Computed values

At the r2SCAN+rVV10 level, the (110) tetragonal AuNi₂TiZn₂ surface (space group P4mm) (4.2 Å film) shows an E_vac − EF of 4.4 eV. At the DFT (PBEsol) level, the (0001) rhombohedral Li₅Sn₂ surface (space group R3̄m) (13.2 Å film) shows an E_vac − EF of 3.4 eV. At the DFT-LDA level, the (110) tetragonal Co₂Fe₃Pt surface (space group P4/mmm) (3.9 Å film) shows an E_vac − EF of 4.8 eV. At the DFT (PBEsol) level, the (112̄0) trigonal C₄Si₃Ta surface (space group P3m1) (7.8 Å film) shows an E_vac − EF of 4.3 eV. At the DFT (PBE) level, the (101̄0) hexagonal close-packed technetium surface (11.8 Å film) shows an E_vac − EF of 4.5 eV. Experimentally, Tc (P63/mmc) has a work function of 4.58 eV (polycrystal). According to DFT (PBEsol), a (111) film of Mg3Cd (about 13 Å thick, with Sn for the outermost Cd) (remark: doubtful) has an E_vac − EF of 3.7 eV. At the DFT (PBEsol) level, the (010) surface of PdNiGe2 (space group P21/m) (3.5 Å film) shows an E_vac − EF of 4.6 eV. At the DFT (PBE) level, the (0001) alpha-cobalt metal surface (18.1 Å film) shows an E_vac − EF of 4.9 eV. Experimentally, it has a work function of 5.2 eV (single crystal, (0001) face, angle-resolved photoemission). At the vdW-DF-cx level, the (010) orthorhombic TaTi surface (space group Cmmm) (18.6 Å film) shows an E_vac − EF of 4.7 eV. According to DFT (PBE), the (001) bcc elemental iron surface (space group Im3̄m) (8.5 Å film) has an E_vac − EF of 3.9 eV. When it is measured, the work function is 4.67 eV ((001) face). According to DFT (PBE), the (110) tetragonal AlCu surface (space group P4/mmm) (11.8 Å film) has an E_vac − EF of 4.4 eV. According to DFT-LDA, the (0001) hexagonal Co₃Si surface (space group P6₃/mmc) (3.9 Å film) has an E_vac − EF of 4.9 eV. According to DFT (PBE), the (001) surface of CoAl6 (space group C2/m) (12.7 Å film) has an E_vac − EF of 4.0 eV. According to r2SCAN meta-GGA, the (001) Pt2Mo-type Ni₂V surface (space group Immm) (11.3 Å film) has an E_vac − EF of 4.9 eV. At the DFT (PBE) level, the (010) orthorhombic Mo₃W surface (space group Cmmm) (4.5 Å film) shows an E_vac − EF of 4.4 eV. According to DFT-LDA, the (111) surface of Cu (space group Fm-3m) (4.1 Å film) has an E_vac − EF of 5.1 eV. In experiments on it, the work function is 4.89 eV (fcc, single crystal, (111) face). At the vdW-DF2 level, the (110) pyrite-type iridium(IV) oxide surface (6.9 Å film) shows an E_vac − EF of 5.2 eV. According to RPBE, the (112̄0) rhombohedral C₂TaY surface (space group R3̄m) (6.5 Å film) has an E_vac − EF of 2.8 eV. At the DFT (PBEsol) level, the (010) monoclinic AsMo₂P₃Ta₂ surface (space group Cm) (8.3 Å film) shows an E_vac − EF of 4.7 eV. According to DFT (PBEsol), the (010) monoclinic GeSiTi₂ surface (space group C2/m) (9.1 Å film) has an E_vac − EF of 4.1 eV. At the DFT (PBEsol) level, the (110) rock salt cadmium(II) sulfide surface (13.4 Å film) shows an E_vac − EF of 5.1 eV. When CdS (wurtzite, P63mc) is measured, the work function is 4.4 eV (n-type). At the DFT (PBEsol) level, the (010) orthorhombic CoNiSi₂ surface (space group Pmc2₁) (5.7 Å film) shows an E_vac − EF of 4.4 eV. At the DFT (PBE) level, an atomically thin sheet of SeTeZr shows an E_vac − EF of 4.9 eV. At the r2SCAN+D4 level, the (111) cubic AuBi₂ surface (space group Fm3̄m) (4.1 Å film) shows an E_vac − EF of 4.1 eV. At the r2SCAN meta-GGA level, an atomically thin sheet of MoNbS₃Se (remark: doubtful) shows an E_vac − EF of 6.1 eV. At the DFT (PBE) level, the (010) orthorhombic NTiZr surface (space group Cmmm) (3.8 Å film) shows an E_vac − EF of 3.5 eV. At the DFT (PBE) level, the (112̄0) hexagonal C₂NbTa surface (space group P6̄m2) (4.5 Å film) shows an E_vac − EF of 3.4 eV. At the DFT (PBEsol) level, the (010) orthorhombic PtSiTi surface (space group Pnma) (7.6 Å film) shows an E_vac − EF of 4.7 eV. At the r2SCAN+D4 level, the (110) cubic GdLi surface (space group Pm3̄m) (5.2 Å film) shows an E_vac − EF of 3.2 eV. According to DFT (PBE), Bi substituting for Se (site 1 of 3) in a sheet of PdTa2S3Se3 (1 in 9) (remark: doubtful) has an E_vac − EF of 5.3 eV. At the DFT (PBE) level, the (100) orthorhombic O₄RuW surface (space group Cmmm) (10.2 Å film) shows an E_vac − EF of 5.5 eV. At the DFT-LDA level, the (112̄0) trigonal AlInNSb surface (space group P3m1) (5.8 Å film) (remark: doubtful) shows an E_vac − EF of 4.9 eV.